Calculated properties

Calculations on monoclinic MgCaO4 [P21/c] (67% unlike-species pairs, P-1 ordering) with HSE yield a unit-cell edge length a of 5.058 Å, a unit-cell parameter b of 5.176 Å, a unit-cell edge length c of 5.108 Å, a volumetric mass density of 3.188 g/cm^3 and a mean distance to the closest neighbouring atom of 1.708 Å. Calculations on orthorhombic Ga2PdSc2 [Amm2] with MACE-MPA-0 (machine-learned potential) yield an incompressibility of 83 GPa. Calculations on LiSmAg2P2 [P-3m1] with r2SCAN+SOC yield a density of electronic states g(E) within roughly 0.2 eV on either side of the Fermi level of 0.722 states/eV per atom, a largest atomic spin magnetic moment of 5.164 Bohr magnetons and a maximum absolute local orbital moment of 0.953 Bohr magnetons. Calculations on monoclinic C26H16O2 [P2/c] with SevenNet-0+D3(BJ) (machine-learned potential) yield a V/N of 9.1 Å3/atom. With DFT-LDA, we obtain for tetragonal GeBi2Te4 [I-4m2] a formation energy from the elements of -0.04 eV atom⁻¹. Experiment gives GeBi2Te4 (R-3m) a formation enthalpy of -114 kJ/mol, or -0.169 eV/atom. With GAM, we obtain for tetragonal In2AgMnTe4 [I-42m] a V/N of 38.5 Å3/atom. With HSE06+D3(BJ), we obtain for orthorhombic C4H6I2N2Zn [Cmcm] a V/N of 16.7 Å3/atom. When C4H6I2N2Zn (Cmcm) is measured, the volume is 17.37 Å³/atom (220 K, diffraction). Calculations on rhombohedral Cu6Pt [R-3] with EAM (force field) yield a V/N of 11.7 Å3/atom. With rVV10, we obtain for C14H8Fe2N6O4S4 [P-1] (at 4 GPa) (remark: doubtful) a harmonic mean of the directional hole effective masses of 2.088 m_e. Calculations on Li2HgSnS2Te2 [Fmm2] with GGA-PBEsol yield a V/N of 26.9 Å3/atom. With PBEsol+U+SOC, we obtain for Cs2UO2Cl4 [C2/m] (+1.5% biaxial strain in the (010) plane) a calculated direct band gap of 2.854 eV. With r2SCAN+rVV10, we obtain for rhombohedral Ti2LaLiO6 [R3] a calculated direct band gap of 3.230 eV. Calculations on trigonal Mg2SiO4 [P-3m1] (-2.25% strain applied along the [1-100] axis) with HSE yield a calculated direct band gap of 6.693 eV and a median optical excitation energy of 14.42 eV. Experimentally, unstrained Mg2SiO4 (forsterite, Pnma) has a band gap of 8.8 eV. With optB86b-vdW, we obtain for tetragonal ordered Hf0.5Ti1.5N [P4mm] a density of electronic states g(E) within roughly 0.2 eV on either side of the Fermi level of 0.528 states/eV per atom. Calculations on hexagonal Co5Ta [P-62m] with r²SCAN yield a V/N of 11.7 Å3/atom. With TPSS, we obtain for hexagonal NbZrP2 [P-6m2] (pressure: 5 GPa) a calculated bandgap energy of 0.00 eV. With SevenNet-0 (machine-learned potential), we obtain for monoclinic Zn2BaRb2S4 [C2/m] a V/N of 29.3 Å3/atom. Calculations on Co4NiCu5 [Cm] with PET-OMat-S (machine-learned potential) yield a minimum optical phonon frequency ω_min at the Γ point (imaginary modes negative) of 80.76 cm^-1. With EAM (force field), we obtain for tetragonal Pd2Ta5 [I4/mmm] (+2.4% strain applied along the [100] axis) a V/N of 17.6 Å3/atom. With rMS-RPBEl, we obtain for rhombohedral Zn3Li4 [R-3m] (input structure in space group C2/m) (remark: doubtful: it includes the strain energy of another functional's geometry) a formation energy from the elements of -0.15 eV atom⁻¹. With r2SCAN+rVV10, we obtain for YSc2In2N5 [R3m] (+0.75% uniaxial strain along [0001]) a calculated direct band gap of 2.047 eV. Calculations on AlGaS2Se [Cmc21] (+1.6% biaxial strain in the (010) plane) with rev-vdW-DF2 yield a harmonic mean of the directional hole effective masses of 0.562 m_e, a total energy per atom referenced to zero strain of 4.824 meV atom⁻¹ and an avg. in-plane stress (+ = tension) of 2.368 GPa. With r²SCAN, we obtain for monoclinic InScCS [P2/m] (+1.5% strain applied along the [001] axis) a calculated bandgap energy of 0.00 eV. Calculations on orthorhombic SnPbS3 [Cmcm] with HSE12+SOC yield an electron effective mass of 0.47 m_e. With TPSS, we obtain for TaRu [P4/mmm] (-0.5% biaxial strain in the (100) plane) a V/N of 15.7 Å3/atom. In experiments on unstrained TaRu (P4/mmm), the volume is 15.79 Å³/atom (diffraction). Calculations on La3Pd4Ag4 [Immm] with GGA-PBEsol (remark: without LO-TO splitting) yield a highest phonon wavenumber at q = 0 (without LO–TO splitting) of 196 cm^-1. Calculations on cubic Pd7Ge [Fm-3m] with GGA-PBEsol yield an incompressibility of 199 GPa. Calculations on CsEuTe2 [P63/mmc] (+1.2% uniaxial strain along [0001]) with GGA-PBEsol yield a magnetic moment of 1.52 μ_B/atom. Calculations on Ru2CoAl4 [R-3m] with GGA-PBEsol yield an elastic stiffness coefficient c33 of 275.4 GPa, an elastic stiffness coefficient c44 of 51.26 GPa, a ν (Hill average) of 0.327, an isotropic aggregate V_P of 6.389 km s⁻¹, a transverse wave speed c_T in a polycrystalline solid of 3.241 km s⁻¹ and a Θ_D (elastic) of 448.3 K. With HSE06+D3(BJ), we obtain for C20H12I2N4O4 [Cc] (remark: doubtful: the cell isn't fully relaxed) a calculated bandgap energy of 2.13 eV. With PET-OMat-S (machine-learned potential), we obtain for Sr2InBi5 [I4/mmm] an incompressibility of 39 GPa. Calculations on monoclinic ordered KI1.5Br0.5 [C2/m] with r²SCAN yield an electron effective mass of 0.83 m_e.